{"formula": "cubic MnV2O4", "xc": "AM05", "isotropic shear modulus [GPa]": 43.2, "Young's modulus (isotropic average) [GPa]": 119, "isotropic Poisson's ratio": 0.382, "elastic stiffness coefficient c11 [GPa]": 214, "elastic stiffness coefficient c12 [GPa]": 146, "elastic stiffness coefficient c13 [GPa]": 146}
{"formula": "tetragonal lanthanum oxide chloride", "sg": "P4/nmm", "case": "r²SCAN-relaxed geometry", "xc": "B3LYP", "computed VBM–CBM gap [eV]": 6.09}
{"formula": "monoclinic potassium chlorate(V)", "sg": "P21/m", "xc": "DFT (PBEsol)", "computed VBM–CBM gap [eV]": 5.39, "measured": "band gap 8.0 eV (reflection and photoemission yield spectra)"}
{"formula": "orthorhombic calcium zirconium trioxide", "xc": "DFT (PBEsol)", "elastic stiffness coefficient c33 [GPa]": 262, "elastic stiffness coefficient c44 [GPa]": 81.0, "elastic stiffness coefficient c66 [GPa]": 92.4}